Computed values

Compound & Symmetry & Case & Functional & Ionization potential (IP) [eV] & expt. \\
\hline
ScAlN$_2$ & R$\bar{3}$m & (11$\bar{2}$0) surface, 6.1 Å slab & DFT-LDA & 4.12 & - \\
gallium antimonide & - & (110)-oriented film, thickness ≈ 9 Å & DFT-LDA & 4.74 & - \\
potassium chloride & - & (001) surface, 12.4 Å slab & PBE0@PBE & 7.66 & KCl (Fm-3m): ionisation energy 8.72 eV (photoelectric threshold) \\
BiSbSeTe$_2$ & C2/m & two-dimensional (2D) nanosheet, 1-layer & r2SCAN+D3(BJ) & 5.30 & - \\
zircon-type ZrSiO$_4$ & - & (110) surface, 4.7 Å slab & RPBE & 7.52 & - \\
InGaAlN$_3$ & Cm & (010) surface, 8.1 Å slab & HSE06@PBE & 6.26 & - \\
antimony tribromide & C2/m & two-dimensional (2D) nanosheet, 1-layer & HSE06 hybrid DFT & 7.24 & - \\
AgCuS & Cmcm & (010) surface, 13.5 Å film & GGA-PBE & 4.83 & - \\
silicon & C2/m & (001) surface, H-terminated 11.1 Å slab & HSE06@PBE & 5.37 & - \\
alumina & R3m & (11$\bar{2}$0) surface, 9.0 Å slab & GGA-PBEsol & 6.74 & - \\
In$_2$GaAlSb$_4$ & R3m & (11$\bar{2}$0) surface, 9.1 Å slab & GGA-PBE & 4.64 & - \\
tungsten disulfide & P6$_3$/mmc & two-dimensional (2D) nanosheet, 3 ML & rSCAN & 5.38 & WS2 (R3m): ionisation energy 5.74 eV (film, 1 layer) \\